Benchmark for C2H10Li2N2O8S2 (C2/c)

Volume. Calculations give 8.43 Å³/atom with r2SCAN+rVV10. Experiment gives 8.79 Å³/atom (293 K, diffraction).